Q: What does r²SCAN give for CuAl₂ in I4/mcm, No. 140?
A: The bulk modulus is 114 GPa.
In experiments on it, the bulk modulus is 117 GPa (powder, equation of state fit).

Q: What does r²SCAN give for NbC in Fm3̄m, No. 225?
A: The bulk modulus is 311 GPa.
In the lab, it shows a bulk modulus of 296 GPa.

Q: What does r²SCAN give for TaB₂ in P6/mmm, No. 191?
A: The bulk modulus is 315 GPa.
As measured, it has a bulk modulus of 336.3 GPa (AlB2-type hexagonal, powder, equation of state from high-pressure X-ray diffraction).

Q: What does r²SCAN give for HfC in Fm3̄m, No. 225?
A: The bulk modulus is 245 GPa.
In the lab, HfC (Fm-3m) shows a bulk modulus of 242 GPa (room-temperature experiment of Brown et al. 1966).

Q: What does r²SCAN give for Ti in P6₃/mmc, No. 194?
A: The bulk modulus is 117 GPa.
Experiment gives Ti (hexagonal, P63/mmc) a bulk modulus of 105 GPa.

Q: What does r²SCAN give for TiAl₃ in I4/mmm, No. 139?
A: The bulk modulus is 115 GPa.
When TiAl3 (tI8, I4/mmm) is measured, the bulk modulus is 105.6 GPa (polycrystal, average of single-crystal constants).

Q: What does r²SCAN give for Ti2N in P42/mnm?
A: The bulk modulus is 217 GPa.

Q: What does r²SCAN give for Ta in P4₂/mnm, No. 136?
A: The bulk modulus is 203 GPa.
As measured, Ta (Im-3m) has a bulk modulus of 193 GPa.